Task: estimate the PBEsol result for MoVC [Cmmm] (remark: without LO-TO splitting).
Answer: highest zone-center phonon 769 cm⁻¹

Task: estimate the LDA result for Hf2SnS3Se3 [R3] (remark: without LO-TO splitting).
Answer: highest zone-center phonon 317 cm⁻¹

Q: What does r²SCAN give for Ti2TaMo3 [Cmmm] (uniaxial [100] strain of +2%, laterally clamped) (remark: without LO-TO splitting)?
A: The highest zone-center phonon is 248 cm⁻¹.

Task: estimate the r²SCAN result for hexagonal diamond Si [P63/mmc] (-1.5% biaxial strain in the (0001) plane) (remark: without LO-TO splitting).
Answer: highest zone-center phonon 528 cm⁻¹
Experimentally, unstrained Si (4-layer polytype, P63/mmc) has a highest zone-centre phonon of 516 cm⁻¹ (powder, Raman at room temperature).

Task: estimate the r2SCAN+D4 result for K2MgH3F [Immm] (external pressure of 3 GPa) (remark: without LO-TO splitting).
Answer: highest zone-center phonon 1413 cm⁻¹

Task: estimate the PBEsol result for Zr3Ru [Immm] (remark: without LO-TO splitting).
Answer: highest zone-center phonon 227 cm⁻¹

Q: What does HSE06 give for KLiCu2Br4 [I222] (+1% [010] uniaxial strain) (remark: without LO-TO splitting)?
A: The highest zone-center phonon is 299 cm⁻¹.

Q: What does GAM give for Ba2CuSeO6 [Fm-3m] (remark: without LO-TO splitting)?
A: The highest zone-center phonon is 528 cm⁻¹.